DFT results

[r²SCAN+D4] MoONCl (No. 11): volume = 18.4 Å^3/atom
[r2SCAN] YAu5 (No. 216), no spin: volume = 19.4 Å^3/atom
[PBEsol] Li2PtSn (F-43m): volume = 15.4 Å^3/atom
[PBEsol] Sc2GaO3(BO3) (No. 11): volume = 11.4 Å^3/atom
[r2SCAN] NaZnFe2O4 (No. 166): volume = 10.2 Å^3/atom
[r2SCAN] RbAs2F7 (No. 5): volume = 16.6 Å^3/atom
[r²SCAN+rVV10] AcOBr (No. 129): volume = 23.0 Å^3/atom [measured: volume = 22.62 Å³/atom (diffraction)]
[r2SCAN] LaBiI2F (No. 156): volume = 34.8 Å^3/atom
[PBE] LaAg4In (F-43m): volume = 21.7 Å^3/atom
[r2SCAN] TaAu4 (No. 139): volume = 17.4 Å^3/atom
[r2SCAN] LaRhPb (P-62m): volume = 24.0 Å^3/atom
[r2SCAN] CaRe2O8 (No. 12): volume = 18.6 Å^3/atom
[r²SCAN+rVV10] CaAgCl3 (No. 161): volume = 25.2 Å^3/atom
[r²SCAN+rVV10] BaBi4GeI4 (No. 10): volume = 41.0 Å^3/atom
[HSE06] Sr3GaN3 (P63/m): volume = 19.1 Å^3/atom [measured: volume = 19.25 Å³/atom (235 K, diffraction)]
[r²SCAN+rVV10] CuAuI2 (No. 66): volume = 33.8 Å^3/atom